{"formula": "HfScZr6Sb4P4", "sg": "Cm", "xc": "DFT (r2SCAN)", "volume per atom [Å³/atom]": 21.2}
{"formula": "La2CoGe2", "sg": "C2/m", "xc": "PET-OMat-S (machine-learned potential)", "volume per atom [Å³/atom]": 23.4}
{"formula": "Y6SiTe3S2", "sg": "C2/m", "xc": "DFT (r2SCAN)", "volume per atom [Å³/atom]": 25.9}
{"formula": "VFe2Pt9", "sg": "P4/mmm", "xc": "PET-OMat-S (machine-learned potential)", "volume per atom [Å³/atom]": 14.9}
{"formula": "Mn3PtNi4", "sg": "C2/m", "xc": "DFT (PBEsol)", "volume per atom [Å³/atom]": 11.9}
{"formula": "Ba3Sr3ZrO8", "sg": "C2/m", "xc": "B3PW91", "volume per atom [Å³/atom]": 19.2}
{"formula": "Sc2Ag2SnS6", "sg": "C2/m", "xc": "DFT (r2SCAN)", "volume per atom [Å³/atom]": 21.3}
{"formula": "V4Mo2MnFe", "sg": "Pmm2", "xc": "DFT (r2SCAN)", "volume per atom [Å³/atom]": 13.0}
{"formula": "ordered Ba2Sn0.5Ge0.5Bi2", "sg": "Cm", "xc": "DFT (PBEsol)", "volume per atom [Å³/atom]": 37.1}
{"formula": "Mo8AlCdGe2C4", "sg": "Imm2", "xc": "DFT (PBEsol)", "volume per atom [Å³/atom]": 13.3}
{"formula": "TiTa2Mo6", "sg": "P-31m", "xc": "TM", "volume per atom [Å³/atom]": 16.1}
{"formula": "ordered Sn2HgSe1.5Te1.5", "sg": "Pm", "xc": "hybrid DFT (HSE06)", "volume per atom [Å³/atom]": 31.1}
{"formula": "VFe2Pt6", "sg": "Fmmm", "xc": "MACE-MPA-0 (machine-learned potential)", "volume per atom [Å³/atom]": 14.6}
{"formula": "LiMgRh2Zn2", "sg": "P1", "xc": "DFT (PBEsol)", "volume per atom [Å³/atom]": 13.7}
{"formula": "MoO2", "sg": "Fm-3m", "xc": "DFT (PBEsol)", "volume per atom [Å³/atom]": 9.8, "experiment": "MoO2 (P21/c): volume 10.96 Å³/atom (diffraction)"}
{"formula": "LiVOsPb", "sg": "F-43m", "xc": "PET-MAD-S 1.6+D3(BJ) (machine-learned potential)", "volume per atom [Å³/atom]": 15.3}
{"formula": "CoSiGe", "sg": "P4/nmm", "xc": "DFT (PBEsol)", "volume per atom [Å³/atom]": 13.5}
{"formula": "Nb5Cu", "sg": "P2/m", "xc": "MACE-MPA-0 (machine-learned potential)", "volume per atom [Å³/atom]": 17.2}
{"formula": "thiospinel FeRh2S4", "xc": "MACE-MPA-0 (machine-learned potential)", "volume per atom [Å³/atom]": 16.1}
{"formula": "Ga2InP2As", "sg": "Pmm2", "xc": "DFT (r2SCAN)", "volume per atom [Å³/atom]": 22.8}
{"formula": "NiAg7Al8", "sg": "Pm-3m", "xc": "DFT (LDA)", "volume per atom [Å³/atom]": 15.1}
{"formula": "Tl5BiTe4", "sg": "C2/m", "xc": "hybrid DFT (HSE06)", "volume per atom [Å³/atom]": 37.0}
{"formula": "PtPdSi2", "sg": "Pmc21", "xc": "PET-MAD-S 1.6 (machine-learned potential)", "volume per atom [Å³/atom]": 14.9}
{"formula": "Yb2Pd3Ir", "sg": "R-3m", "xc": "DFT (PBEsol)", "remark": "doubtful: two programs disagree under PBEsol", "volume per atom [Å³/atom]": 17.8}
{"formula": "Tl2HfSe3", "sg": "P21/m", "xc": "r2SCAN+rVV10", "volume per atom [Å³/atom]": 27.8, "experiment": "volume 27.78 Å³/atom (296 K, diffraction)"}
{"formula": "PbSiO3", "sg": "Pm-3m", "xc": "DFT (r2SCAN)", "volume per atom [Å³/atom]": 10.2, "experiment": "PbSiO3 (P2/c): volume 14.93 Å³/atom (diffraction)"}
{"formula": "zinc tantalate (ZnTa2O6)", "sg": "C2", "xc": "DFT (PBEsol)", "volume per atom [Å³/atom]": 12.4, "experiment": "ZnTa2O6 (Pbcn): volume 11.32 Å³/atom (diffraction)"}
{"formula": "Cu3AgHg2Si2Se4Te4", "sg": "C2", "xc": "DFT (r2SCAN)", "volume per atom [Å³/atom]": 26.2}
{"formula": "Ir2ZnAl", "sg": "P4/mmm", "xc": "OFR2", "volume per atom [Å³/atom]": 13.4}
{"formula": "Ga2AlP3", "sg": "I-4m2", "xc": "DFT (PBEsol)", "volume per atom [Å³/atom]": 20.2}
{"formula": "PtSbSe", "sg": "Pmn21", "xc": "MACE-MPA-0 (machine-learned potential)", "volume per atom [Å³/atom]": 22.6}
{"formula": "BaIn2Ir4Sn4", "sg": "I-42m", "xc": "MACE-MPA-0 (machine-learned potential)", "volume per atom [Å³/atom]": 22.6}